ordered Nb0.5Ta0.5 (P4/mmm)
functional: PET-OMat-S (machine-learned potential)
remark: without LO-TO splitting
highest optical phonon frequency at Γ: 166 cm⁻¹

TaNbMo3Mn (R3m)
functional: MACE-MPA-0 (machine-learned potential)
remark: without LO-TO splitting
highest optical phonon frequency at Γ: 226 cm⁻¹

MoP (P63/mmc), +2% biaxial strain in the (0001) plane
functional: DFT (PBEsol)
remark: without LO-TO splitting
highest optical phonon frequency at Γ: 449 cm⁻¹
experimental value: unstrained MoP (P-6m2): highest zone-centre phonon 409 cm⁻¹ (single crystal, Raman at room temperature)

ordered CdS0.5Se0.5 (P3m1)
functional: DFT (PBE)
remark: without LO-TO splitting
highest optical phonon frequency at Γ: 248 cm⁻¹

Na3Hg (Fm-3m)
functional: PET-OMat-S (machine-learned potential)
remark: without LO-TO splitting
highest optical phonon frequency at Γ: 139 cm⁻¹

ordered Ba0.5Sr0.5ZrO3 (Imm2)
functional: rigid-ion Morse (force field)
remark: without LO-TO splitting
highest optical phonon frequency at Γ: 944 cm⁻¹

strontium bromide (SrBr2) (P4_2/mnm)
functional: AM05
remark: without LO-TO splitting
highest optical phonon frequency at Γ: 139 cm⁻¹

ordered Sn0.5Ge0.5 (F-43m)
functional: PET-OMAD-S (machine-learned potential)
remark: without LO-TO splitting
highest optical phonon frequency at Γ: 227 cm⁻¹

CaAl2Si2 (P-3m1), (0001)-plane biaxial strain: +3%
functional: SevenNet-0 (machine-learned potential)
remark: without LO-TO splitting
highest optical phonon frequency at Γ: 326 cm⁻¹

ordered HgGa0.5Al0.5O2 (P-3m1)
functional: SevenNet-l3i5 (machine-learned potential)
remark: without LO-TO splitting
highest optical phonon frequency at Γ: 611 cm⁻¹

Al8Te2Se3S3 (P3m1), on the lattice of Ga8Te2Se3S3
functional: PBE+D3(BJ)
remark: without LO-TO splitting
highest optical phonon frequency at Γ: 461 cm⁻¹

InGaSe2 (P63mc)
functional: PBE+D3(BJ)
remark: without LO-TO splitting
highest optical phonon frequency at Γ: 264 cm⁻¹

PdNiSi (F-43m)
functional: DFT (PBE)
remark: without LO-TO splitting
highest optical phonon frequency at Γ: 279 cm⁻¹

lithium aluminum disulfide (LiAlS2) (P3m1)
functional: DFT (PBE)
remark: without LO-TO splitting
highest optical phonon frequency at Γ: 554 cm⁻¹

LaCeNiO4 (I4mm)
functional: PET-OMat-S (machine-learned potential)
remark: doubtful: it relaxed to a cell whose proportions differ from the given one's by over 8%; without LO-TO splitting
highest optical phonon frequency at Γ: 655 cm⁻¹

ZnSiN2 (R3m)
functional: PET-MAD-S 1.6 (machine-learned potential)
remark: without LO-TO splitting
highest optical phonon frequency at Γ: 1013 cm⁻¹